Formula; Symmetry; System; Functional; Result; experiment
NiPbH6; R-3m, #166; (10-10) in-plane biaxial strain of -1.2%; PBEsol; computed direct band gap 2.129 eV; -
SrCuSeF; P4/nmm; -; HSE06; "computed direct band gap 2.434 eV; directionally averaged hole effective mass (harmonic mean) 0.693 mₑ"; SrCuSeF (P4/nmm): band gap = 2.8 eV (film, UV-vis-NIR optical transmission)
Ca5Se2I6; C2/m, #12; -; HSE06; computed direct band gap 3.711 eV; -
InAl3As3P; Amm2, #38; sheared by +1.5% between the [100] and [001] axes; PBE0; "computed direct band gap 2.525 eV; median optical transition energy E_med 5.794 eV"; -
In2AlN3; P3m1, #156; +0.5% axial strain in the [0001] direction; HSE06@PBE; computed direct band gap 1.277 eV; -
In2S3; R-3c; -; SCAN0; computed direct band gap 2.673 eV; In2S3 (β, I41/amd): smallest direct gap = 2.0 eV (300 K, optical)
Li2CdSTe; P3m1, #156; (0001) in-plane biaxial strain of +4.5%; HSE06; "computed direct band gap 2.423 eV; E_strain 18.02 meV/atom; average in-plane stress (tensile positive) 2.779 GPa"; -
CsTaSb2O8; C2/m, #12; -; PBEsol; computed direct band gap 2.346 eV; -